Compound, Symmetry, System, Functional, Remark, Result, measured
monoclinic La2Ti2SiO9, C2/m, -, derived from a search for surface states (r2SCAN), may differ on a face or cut of like energy, surface-to-bulk band gap ratio (semilocal DFT) 89 %, -
orthorhombic Mo2Mn6Si2B3, Pmmn, -, r2SCAN, -, site magnetic moment (max.) 3.18 Bohr magnetons; magnetisation μ0M 0.00 T; magnitude of the spin polarization at the Fermi level 0.00 %; FM stabilisation energy against the most favourable competing order -28 meV per magnetic atom, -
orthorhombic WMoCo2B2 (tungsten molybdenum cobalt boride), Pmn2_1, (120) slab, r2SCAN, "on (120), next to Co, Mo and W, at a higher saddle than the lowest, with the bond at 1.21 Å", transition-state energy ETS for dissociative adsorption of N2 (r²SCAN) 0.24 eV, -
cubic cesium lead chloride, -, -, r2SCAN, -, E_f -1.77 eV/atom, -
cubic Sc-Au-Al compound ScAu2Al, Fm-3m, -, revTPSS, -, E_f -0.69 eV/atom, -
monoclinic Li29MgZnO(CN2)15(NH2), Cm, -, r2SCAN, -, net magnetic moment μ 0.00 Bohr magnetons per atom, -
rutile-type zirconia, -, -, HSE06, -, calculated Eg^dir 5.23 eV; calculated band gap including spin-orbit coupling 5.20 eV, "ZrO2 (monoclinic, P21/c): smallest direct gap = 5.3 eV (electron energy loss spectroscopy); ZrO2 (phase not stated): band gap = 5.8 eV (gate oxide)"
monoclinic Li4MoO5 (lithium molybdenum oxide), C2/c, -, r2SCAN+U, -, calculated band gap 3.42 eV, -
rhombohedral LiTiIO6, R-3, -, HSE06, -, calculated Eg^dir 4.20 eV; calculated band gap including spin-orbit coupling 3.98 eV, -
tetragonal PtTi15O32 (platinum titanium oxide), P-4m2, -, "r2SCAN, harmonic", -, "lowest Γ-point optical phonon frequency (r2SCAN, negative if imaginary) 70 cm-1; r2SCAN maximum zone-center phonon frequency without the nonanalytic correction 826 cm-1; r2SCAN minimum phonon frequency ω_min over cell-doubling modes (< 0 if imaginary) 50 cm-1; max. imag. phonon freq. (r2SCAN, listed as negative, 0 if none) 0 cm-1; highest r2SCAN phonon frequency 847 cm-1; mode-averaged phonon frequency ω_avg from the r2SCAN meta-GGA 388 cm-1", -
hexagonal YSi2 (yttrium disilicide), P6/mmm, (11-22) slab, LDA, -, vacuum work function 4.06 eV, YSi2 (phase not stated): work function = 3.2 eV (thermionic emission)
cubic MnRuTe (manganese ruthenium telluride), F-43m, (110) slab, r2SCAN, -, vacuum work function 4.36 eV, -